Computed values

[PBE] hexagonal BaTiO3 [P63/mmc]: a-axis length = 5.763 Å, cell parameter along the c axis = 14.05 Å [expt.: a = 5.724, c = 13.965 Å (6-layer polytype)]
[SevenNet-0 (machine-learned potential)] BeAl2Ni3 [P-3m1]: bulk modulus B0 = 171 GPa